{"formula": "CaRhAsF", "sg": "P4/nmm", "case": "(100) slab, 10.0 Å film", "xc": "r²SCAN+D3(BJ)", "E_surf [J/m^2]": 1.14}
{"formula": "titanium gallium oxide Ti3Ga2O", "sg": "P4_132", "xc": "vdW-DF2", "remark": "doubtful: it includes the strain energy of another functional's geometry", "formation energy [eV/atom]": -1.08}
{"formula": "Ti4C2SSe", "sg": "P-6m2", "case": "As_S, 1 in 4", "xc": "DFT (r2SCAN)", "substitution energy E_sub [eV]": 1.75}
{"formula": "Ti5Co4Cu", "sg": "P4/mmm", "case": "(110) surface, 4.1 Å film", "xc": "PET-OMat-S (machine-learned potential)", "E_surf [J/m^2]": 1.61}
{"formula": "Co2Pt2Ni5", "sg": "C2/m", "xc": "r²SCAN+rVV10", "density of states within about 0.2 eV of the Fermi energy [states/eV per atom]": 0.946, "spin polarisation in the vicinity of the Fermi level [%]": -72.93, "maximum spin magnetic moment on a single atom [μB]": 2.095}
{"formula": "Ba-Pd-Al compound BaPd2Al3", "sg": "P6/mmm", "case": "Cu_Pd, 1 in 12", "xc": "DFT (r2SCAN)", "density of states within about 0.4 eV of the Fermi energy [states/eV per atom]": 0.574}
{"formula": "cristobalite-type germanium dioxide", "sg": "P4_12_12", "case": "(101) slab, 4.1 Å film", "xc": "HISS", "calculated minimum direct band gap [eV]": 6.557, "expt.": "bulk GeO2 (rutile, P42/mnm): band gap = 4.6 eV (single crystal, spectroscopic ellipsometry)"}
{"formula": "Sr3GeO", "sg": "Pnma", "case": "S_O, 1 in 8", "xc": "DFT (r2SCAN)", "a-axis length [Å]": 7.297, "lattice parameter b [Å]": 10.23, "lattice parameter c [Å]": 7.190, "⟨d_NN⟩ (dopant site, 6-fold coordination) [Å]": 2.811, "relative variation of the volume per atom [%]": 4.033}
{"formula": "Zr3Nb5C4N4", "sg": "P1", "case": "V_N× (site 1 of 4), 32-atom cell", "xc": "r²SCAN+SOC", "density of states within about 0.4 eV of the Fermi energy [states/eV per atom]": 0.324}
{"formula": "Mg2ScZrAu2Ag2", "sg": "P-4m2", "case": "Ta_Zr, 1 in 4", "xc": "DFT (r2SCAN)", "density of states within about 0.4 eV of the Fermi energy [states/eV per atom]": 0.494}
{"formula": "Ti-Ni-Al compound Ti6Ni7Al16", "sg": "Fm-3m", "case": "Fe_Ni (site 1 of 2), 1 in 7", "xc": "OFR2", "remark": "doubtful: it includes the strain energy of another functional's geometry", "substitution energy E_sub [eV]": 0.62}
{"formula": "SrFe2PAs", "sg": "I4mm", "xc": "DFT (r2SCAN)", "a-axis length [Å]": 3.842, "lattice parameter c [Å]": 11.61}
{"formula": "Sc5Si2Sb", "sg": "Fmmm", "case": "V_Sc× (4-fold site), 32-atom cell, from the pure elements", "xc": "hybrid DFT (HSE06)", "remark": "doubtful: it includes the strain energy of another functional's geometry", "defect formation enthalpy ΔH_f [eV]": 1.64}
{"formula": "NiBi2O6", "sg": "P42/mnm", "case": "(001) surface, 4.9 Å film", "xc": "DFT (r2SCAN)", "magnetic moment [μ_B/atom]": 0.22}
{"formula": "gallium sulfide GaS2", "sg": "P-1", "case": "ultrathin sheet, 1 layer", "xc": "MGGAC", "ionization energy [eV]": 5.56}
{"formula": "iridium oxide (IrO2)", "sg": "P4_2/mnm", "case": "Zn_Ir, 1 in 8", "xc": "hybrid DFT (HSE06)", "substitution energy E_sub [eV]": -0.16}